Compound & Symmetry & System & Method & Remark & Result & experimental value \\
\hline
SnGeTe2 & - & nanosheet & GGA-PBE & doubtful & electron affinity 3.1 eV & - \\
SrPbRu2O6 & Pmma & Pmma ordering, 67% unlike pairs & r²SCAN+rVV10 & doubtful: it includes the strain energy of another functional's geometry & energy relative to the Imm2 order 1.853 meV/atom & - \\
In3GaP4 & Pmm2 & (001)-plane biaxial strain: +3% & GGA-PBEsol & - & volume 25 Å³ per atom & - \\
BaPbSn2O6 & Amm2 & +1% (001) biaxial strain, out-of-plane dimension fixed & GGA-PBEsol & doubtful & hole mass (harmonic mean over directions) 1.438 m_e & - \\
Heusler Ni2MnGe & Fm-3m & at 3 GPa & rev-vdW-DF2 & - & density of states within about 0.2 eV of the Fermi level 0.685 states/eV per atom; mean Fermi velocity 3.926 10⁵ m/s; spin polarisation near the Fermi level -26.07 %; largest spin moment on one atom 3.283 μB & - \\
TiO2 & P42/nmc & - & GW (G0W0 from PBE) & - & theoretical band gap 3.8 eV & TiO2 (anatase, I41/amd): band gap 3.2 eV (bulk) \\
BaSrRu2O6 & Imm2 & - & TPSS & - & density of states within about 0.2 eV of the Fermi level 0.297 states/eV per atom; spin polarisation near the Fermi level -70.54 %; largest spin moment on one atom 1.364 μB & - \\
W2Mo2S3Te5 & Pm & - & PBE+D3(BJ) & - & hole mass (harmonic mean over directions) 2.251 m_e & - \\
Si5C3Ge2 & I-4m2 & at 3 GPa & GGA-PBE & - & volume 14 Å³ per atom & - \\
TaWMo2Se8 & Pmm2 & - & PBE+D3(BJ) & - & longest distance from Ta to its first shell of neighbours 2.568 Å & - \\
Ga2SeS & - & nanosheet, ε_biax = +1% in plane & r²SCAN & doubtful & electron affinity 3.7 eV & - \\
ScIn2AlO6 & R3 & - & MACE-MPA-0 (machine-learned potential) & - & volume 12 Å³ per atom & - \\
gamma-silicon nitride & Fd-3m & - & GGA-PBE & - & volume 8 Å³ per atom & Si3N4 (P63/m): volume 10.39 Å³/atom (200 K, diffraction) \\
GaAlSb2 & Cm & - & GGA-PBE & - & energy of formation 0.0 eV per atom & - \\
YScIn2N4 & Fmmm & +3% uniaxial deformation along [010], cell otherwise fixed & vdW-DF & - & mean electron mass 0.15 electron masses & - \\
Bi3SbSe3Te3 & R3m & - & PBE+D3(BJ) & without LO-TO splitting & top optical phonon 175 cm⁻¹ & - \\
CsKMgS2 & P-4m2 & - & PET-OMAD-S (machine-learned potential) & - & bulk modulus 31 GPa & - \\
Ge3C5 & P-43m & - & GGA-PBEsol & - & energy of formation 0.7 eV per atom & - \\
YAgSn & P-62m & - & PET-OMAD-S (machine-learned potential) & - & shear modulus (Hill average) 39.94 GPa; Young's modulus (Hill average) 102.0 GPa; elastic constant C11 115.1 GPa; elastic constant C12 47.61 GPa; elastic constant C13 58.82 GPa; elastic constant C33 126.3 GPa & - \\
In2CS & P3m1 & - & PET-OMAD-S (machine-learned potential) & - & elastic constant C44 20.86 GPa; Poisson's ratio (Hill average) 0.299; longitudinal speed of sound in a polycrystal 4.519 km/s; transverse speed of sound in a polycrystal 2.420 km/s; elastic Debye temperature 293.4 K & - \\
PbVO3 & P4mm & +1.6% biaxial strain in the (110) plane & r²SCAN & - & net moment 0.2 μB per atom & - \\
Al3AsSb2 & P3m1 & +3% biaxial strain in the (11-20) plane & r²SCAN & - & theoretical band gap 0.4 eV & - \\
NbW3Si8 & Immm & - & r²SCAN & doubtful: the average over energy may be far from the value at the Fermi level itself, and can even change the other way & density of states within about 0.4 eV of the Fermi level 0.221 states/eV per atom & - \\
Mg7PbSe6Te2 & Amm2 & - & PET-OMat-S (machine-learned potential) & - & bulk modulus 39 GPa & - \\